Task: estimate the PBE result for InYAl₄N₆ (P3m1).
Answer: calculated smallest direct gap 1.570 eV

Q: What does PBEsol give for copper indium sulfide (P6₃/mmc)?
A: The lowest optical phonon at the zone centre (negative if imaginary) is 11.77 cm⁻¹.

Task: estimate the LDA result for WMo3O12 (Pm) (remark: doubtful: it includes the strain energy of another functional's geometry).
Answer: energy of formation -2.26 eV/atom

Q: What does PBE give for AlSc2N3 (P-3m1)?
A: The elastic constant C33 is 463.9 GPa, the elastic constant C44 is 133.6 GPa, the Poisson's ratio (Hill average) is 0.222, the longitudinal speed of sound in a polycrystal is 9.826 km/s, the transverse speed of sound in a polycrystal is 5.875 km/s and the elastic Debye temperature is 884.3 K.

Q: What does PBE give for silver(I) nitrate (R3̄c)?
A: The hole mass (harmonic mean over directions) is 2.329 m_e.

Q: What does optB86b-vdW+U give for CdSnS2 (R3m)?
A: The hole mass (harmonic mean over directions) is 0.894 m_e.

Q: What does LDA give for SnSi9 (R3m) (remark: doubtful: it includes the strain energy of another functional's geometry)?
A: The energy of formation is 0.07 eV/atom.

Q: What does PBE give for VNbC2 (P-6m2) (at 15 GPa)?
A: The net moment is 0.15 μB/atom.

Q: What does PBE+D3(BJ) give for TlIn₂P₃ (P3m1)?
A: The bulk modulus is 60 GPa.

Task: estimate the WC result for Mg₂CdZn₃Se₆ (P3m1) (-1% biaxial strain in the (11-20) plane).
Answer: volume 24.9 Å³/atom

Task: estimate the LDA result for Hg2CuTi-type Ti₂CoSi (+1% biaxial strain in the (001) plane).
Answer: net moment 0.73 μB/atom

Task: estimate the AM05 result for Si3GeO8 (C2).
Answer: hole mass (harmonic mean over directions) 2.463 m_e

Q: What does PBEsol give for W₉Zr (P6̄m2)?
A: The density is 17.58 g/cm³, the mean distance to the nearest neighbour is 2.764 Å, the lattice constant a is 2.764 Å, the lattice constant c is 24.92 Å and the mean distance from the W site to its 12 nearest neighbours is 2.853 Å.

Task: estimate the SevenNet-l3i5 (machine-learned potential) result for Na₆Se₂O₈FCl (Fm3̄m).
Answer: energy of formation -1.58 eV/atom

Task: estimate the SCAN result for VSi (Cmmm).
Answer: density of states within about 0.2 eV of the Fermi level 0.652 states/eV per atom

Q: What does LDA give for HfSSe (P3̄m1) (remark: doubtful: the gap is so narrow that the bands may be crossed or inverted)?
A: The calculated band gap is 0.08 eV.

Task: estimate the MACE-MPA-0 (machine-learned potential) result for W₃HfSi₅ (Cm).
Answer: bulk modulus 225 GPa

Q: What does PET-OMat-S (machine-learned potential) give for ordered CdS₀.₅Se₀.₅ (C2/m) (-0.75% biaxial strain in the (100) plane)?
A: The energy relative to the unstrained cell is 0.759 meV/atom and the mean in-plane stress, positive in tension is -0.759 GPa.

Task: estimate the SevenNet-l3i5 (machine-learned potential) result for La₃RuAl₂O₉ (P4/mmm).
Answer: bulk modulus 187 GPa

Q: What does AM05 give for cubic perovskite AlBiO₃ (Pm3̄m) (remark: doubtful)?
A: The hole mass (harmonic mean over directions) is 1.211 m_e.

Task: estimate the WC result for Ti₂CdPb (Pmmm) (+1.5% biaxial strain in the (001) plane, other dimensions held).
Answer: lowest optical phonon at the zone centre (negative if imaginary) 66.04 cm⁻¹

Task: estimate the WC result for Mn₃HgSeSTe₂ (P3m1) (remark: doubtful).
Answer: density of states within about 0.2 eV of the Fermi level 0.270 states/eV per atom and spin polarisation near the Fermi level -43.03 %

Task: estimate the PBE+D3(BJ) result for WMoS₂Se₂ (P6̄m2).
Answer: calculated smallest direct gap 1.155 eV
As measured, WMoS2Se2 (alloy, P63/mmc) has an optical gap of 1.74 eV (nanostructure, UV-Vis absorbance).

Q: What does SevenNet-l3i5 (machine-learned potential) give for KLaHf₂O₆ (Amm2)?
A: The lowest optical phonon at the zone centre (negative if imaginary) is -27.45 cm⁻¹.

Q: What does HSE06+D3(BJ) give for 1T-tin(IV) selenide (P3̄m1) (-1% biaxial strain in the (0001) plane)?
A: The calculated band gap is 1.04 eV.
In experiments on unstrained SnSe2 (P-3m1), the band gap is 1.05 eV (approximate value).

Q: What does r2SCAN give for a two-dimensional crystal of molybdenum disulphide (+3% uniaxial strain along a shortest lattice vector)?
A: The hole mass (harmonic mean over directions) is 2.075 m_e, the energy relative to the unstrained cell is 9.621 meV/atom and the uniaxial stress, positive in tension is 3.497 N/m.

Task: estimate the HSE06 result for WMoSe₂Te₂ (P3m1) (-0.8% uniaxial strain along [1-100]).
Answer: calculated smallest direct gap 1.718 eV

Q: What does PBEsol give for sodium bismuthate(V) (R3c)?
A: The energy of formation is -1.15 eV/atom.

Q: What does PBEsol give for InAlO3 (Cm) (-3% biaxial strain in the (001) plane, other dimensions held)?
A: The mean in-plane stress, positive in tension is -7.587 GPa.

Task: estimate the PBEsol result for CdAl₂HfO₆ (P3̄m1) (+3% biaxial strain in the (0001) plane, other dimensions held).
Answer: calculated smallest direct gap 1.594 eV

Task: estimate the TPSS result for beta-quartz germania (remark: doubtful).
Answer: hole mass (harmonic mean over directions) 3.669 m_e

Q: What does LDA give for defect chalcopyrite mercury gallium telluride (I4̄)?
A: The calculated band gap is 0.81 eV.